{"compound": "Mg4LaY", "space_group": "F-43m", "system": "-1.5% biaxial strain in the (110) plane", "method": "MS-PBEl", "average volume per atom [A^3/atom]": 27}
{"compound": "orthorhombic AlBaLi2S4", "space_group": "I222", "method": "HSE06", "average volume per atom [A^3/atom]": 22}
{"compound": "orthorhombic As3Ga3NSb", "space_group": "Amm2", "method": "PBEsol", "average volume per atom [A^3/atom]": 21}
{"compound": "tetragonal Au3Cu2V", "space_group": "P4/mmm", "method": "LDA", "remark": "not the ground state; doubtful", "average volume per atom [A^3/atom]": 14}
{"compound": "triclinic NO2 (nitrogen dioxide)", "space_group": "P-1", "system": "under 2 GPa", "method": "r²SCAN+D4", "average volume per atom [A^3/atom]": 11, "expt.": "NO2 (P21/c) at ambient pressure: volume 13.54 Å³/atom (228 K, diffraction)"}
{"compound": "Cs2ThBr3Cl2I", "space_group": "Fmm2", "method": "PBEsol", "average volume per atom [A^3/atom]": 39}
{"compound": "rhombohedral Mg3Zr2", "space_group": "R-3m", "method": "SevenNet-l3i5 (machine-learned potential)", "average volume per atom [A^3/atom]": 24}
{"compound": "tetragonal InSn", "space_group": "P4/mmm", "system": "uniaxial strain ∥ [100]: +1%", "method": "SevenNet-0 (machine-learned potential)", "average volume per atom [A^3/atom]": 28}
{"compound": "cubic tetranickel nitride", "method": "WC", "average volume per atom [A^3/atom]": 10}
{"compound": "InGaAlN3", "space_group": "P63mc", "method": "PET-OMat-S (machine-learned potential)", "average volume per atom [A^3/atom]": 13}
{"compound": "orthorhombic ordered W0.5Mo0.5Rh", "space_group": "Pmmm", "method": "HSE06", "average volume per atom [A^3/atom]": 14}
{"compound": "chalcopyrite CuBSe2", "space_group": "I-42d", "method": "LDA", "average volume per atom [A^3/atom]": 16}
{"compound": "cubic Cl6Cs2LiTl", "space_group": "Fm-3m", "system": "(001)-plane biaxial strain: +1%", "method": "SevenNet-l3i5 (machine-learned potential)", "average volume per atom [A^3/atom]": 30}
{"compound": "trigonal ordered Cd0.4Zn0.6", "space_group": "P-3m1", "method": "PBEsol", "average volume per atom [A^3/atom]": 19}
{"compound": "monoclinic CNSc4", "space_group": "P2/m", "method": "HISS", "average volume per atom [A^3/atom]": 17}
{"compound": "Ca2LaTaO6", "space_group": "R-3", "system": "at 5 GPa", "method": "OFR2", "average volume per atom [A^3/atom]": 14}
{"compound": "TaTi2C2N", "space_group": "P3m1", "method": "r2SCAN", "average volume per atom [A^3/atom]": 10}
{"compound": "rhombohedral Fe3O6V", "space_group": "R3", "method": "PBEsol", "remark": "not the ground state", "average volume per atom [A^3/atom]": 10}
{"compound": "trigonal Ca2Mg6Sb6Sr", "space_group": "P-31m", "method": "vdW-DF2", "average volume per atom [A^3/atom]": 31}
{"compound": "orthorhombic Al4CuPtRu2", "space_group": "C222", "method": "PBEsol", "average volume per atom [A^3/atom]": 14}
{"compound": "tetragonal CaInN", "space_group": "P4/nmm", "method": "TM", "average volume per atom [A^3/atom]": 18}
{"compound": "Ba2LaBiO6", "space_group": "Fm-3m", "method": "PBEsol", "average volume per atom [A^3/atom]": 17}
{"compound": "tetragonal Ge2Ta2WZr", "space_group": "I4mm", "method": "r²SCAN+SOC", "average volume per atom [A^3/atom]": 18}
{"compound": "MgAs2", "space_group": "P21/m", "method": "PBEsol", "average volume per atom [A^3/atom]": 19}